Computed values

compound, space group, theory, average volume per atom [Å³ per atom], expt.
Cu5Ca, P6/mmm, r²SCAN, 14.7, -
ordered CuTe0.5S0.5, P-4m2, r²SCAN+rVV10, 20.4, -
Ni4Sb3Te5, R3, r²SCAN+rVV10, 21.1, -
InAuO2, P63/mmc, r²SCAN, 14.8, -
Zr3GeC, Cmcm, r²SCAN, 17.5, -
Ac3TlO6, Cmc21, r²SCAN+rVV10, 18.2, -
GaY2S, Cmcm, HSE06, 22.4, -
chalcopyrite-ordered GaSb0.5As0.5, -, r²SCAN+rVV10, 25.3, -
brannerite-type magnesium metavanadate, C2/m, r²SCAN+U, 11.2, volume = 11.28 Å³/atom (diffraction)
Th2S3-type titanium(III) oxide, Pnma, r²SCAN, 9.0, Ti2O3 (R-3c): volume = 10.53 Å³/atom (diffraction)
SnVTiC, P-3m1, r²SCAN+rVV10, 14.0, -
La9In3C2, P4/mmm, r²SCAN, 30.2, -
Ti3Cd2O8, P63mc, r²SCANh, 12.3, -
AlScY, Cmcm, r²SCAN, 24.1, -
CrScOTe2, P-1, r²SCAN, 21.8, -
Sn3Zn2O8, C2/m, r²SCAN, 12.3, -
NbTa2C2, C2/c, r²SCAN, 13.0, -
Sr2PbO4, Pbam, r²SCAN, 15.7, volume = 15.47 Å³/atom (diffraction)
Zn2CaGe2, I4/mmm, r²SCAN+rVV10, 18.9, volume = 19.23 Å³/atom (diffraction)
Magnéli phase V6O11, -, r²SCAN, 10.0, volume = 10.00 Å³/atom (diffraction)
Li2Ta4O11, R-3c, r²SCAN+rVV10, 11.9, -
ZnLa2O4, Pnma, r²SCAN+rVV10, 17.0, -
Pb2OSe, C2/c, r²SCAN, 24.8, -
HoMn2Al2C, P4/mmm, r²SCAN, 14.2, -